Within DFT-r2SCAN, a (010) film of CrMnAs2 (about 12 Å thick (on the ordered crystal's own axes), with Mo for the outermost Cr) (remark: doubtful) is found to have a work function of 3.65 eV.

A Ca$_{K}$ center (10-fold site) in CdK$_{4}$As$_{2}$ (R-3m, #166) (1 in 16) was studied in PET-OMat-S (machine-learned potential), where its ΔE$_{sub}$ equals -0.53 eV.

When ZrO2 (tetragonal, P42/nmc) is measured, the smallest direct gap is 5.87 eV (film, nanostructure, 5 nm layers in Al2O3 nanolaminate, Al2O3 absorption subtracted, optical transmission and reflection). The (100) surface of ZrO2 (P42/nmc) (7.2 Å film) was studied in HSE06@PBE, where its computed E$_{g}$ (direct) equals 5.398 eV.

HfCoNiSi2 (I-4m2) was studied in RPBE, where its net magnetic moment μ equals 0.11 μ_B/atom.

When Au (Fm-3m) is measured, the shear modulus is 27.6 GPa, the Young's modulus is 74.5 GPa (polycrystal, cast), the C11 is 186 GPa (fcc), the C12 is 164.5 GPa (single crystal), the C44 is 42 GPa (fcc) and the Poisson's ratio is 0.44 (fcc). Within EAM (force field), Au (gold) is found to have a Voigt–Reuss–Hill shear modulus of 30.07 GPa, an aggregate Young's modulus Y (VRH) of 84.44 GPa, a stiffness matrix element C11 of 168.8 GPa, a stiffness matrix element C12 of 135.3 GPa, a stiffness matrix element C44 of 44.50 GPa and a VRH Poisson's ratio of 0.404.

In the lab, Si (Fd-3m) shows a bulk modulus of 99 GPa (experimental reference value). Si (silicon) was studied in DFT (LDA), where its bulk modulus K equals 96 GPa.

A neutral V$_{Zr}$ center (4-fold site) in TiZr$_{2}$HfO$_{8}$ (I-4, #82) (24-atom cell, from the pure elements) was studied in BLYP (remark: doubtful: it includes the strain energy of another functional's geometry), where its formation enthalpy equals 16.29 eV.

Within MACE-MPA-0 (machine-learned potential), Ni$_{2}$Pd (P-3m1, #164) is found to have a heat of formation of 0.08 eV per atom.

Within DFT-PBE, a N$_{O}$ center (site 5 of 6) in Zn$_{5}$MgO$_{6}$ (Cm, #8) (8.33% N) (remark: doubtful: the moment doesn't fit the electron count, so bands are partly filled on this k-mesh) is found to have a computed max. energy gap near E$_{F}$ of 0.748 eV and a computed gap between the highest occupied and lowest unoccupied levels of 0.000 eV.

Mo$_{2}$Ti (Fmmm, #69) was studied in DFT-PBE, where its DOS within ~0.2 eV of E$_{F}$ equals 1.032 states/eV per atom and its mean magnitude of the group velocity on the Fermi surface equals 4.675 10⁵ m/s.

Within PET-OMat-S (machine-learned potential), Cd3Zn2Te5 (Imm2) is found to have a Voigt–Reuss–Hill shear modulus of 16.32 GPa, an aggregate Young's modulus Y (VRH) of 42.69 GPa and a VRH Poisson's ratio of 0.308.

GeTi$_{2}$SnO$_{8}$ (R3m, #160) was studied in MACE-MPA-0 (machine-learned potential) (remark: doubtful: the cell and its end members may not have kept one structure), where its mixing energy relative to GeTi$_{3}$O$_{8}$ and GeSn$_{3}$O$_{8}$ in the R3m structure equals -12.07 meV/atom.

The (11-20) surface of MnLiS$_{2}$ (R-3m, #166) (5.3 Å film) was studied in MACE-MPA-0 (machine-learned potential) (remark: not the ground state), where its E$_{surf}$ equals 0.54 J/m2.

ReSi (P213) was studied in DFT-PBE, where its DOS within ~0.2 eV of E$_{F}$ equals 0.642 states/eV per atom.

Experimentally, MgZnO2 (alloy, P63mc) has a band gap of 4.5 eV (film). The (110) surface of MgZnO2 (P4/mmm) (6.4 Å film) was studied in HSE06@PBE, where its computed E$_{g}$ (direct) equals 4.226 eV.

Within DFT-PBE, a two-dimensional crystal of SnTaZrSe$_{6}$ is found to have an average nearest-neighbor distance ⟨d$_{NN}$⟩ of 2.646 Å, a z$_{max}$ − z$_{min}$ of the atomic positions of 3.258 Å, a length of lattice vector a of 3.717 Å, a b-axis length of 19.98 Å and a Se–neighbour distance averaged over the 3 closest atoms of 2.700 Å.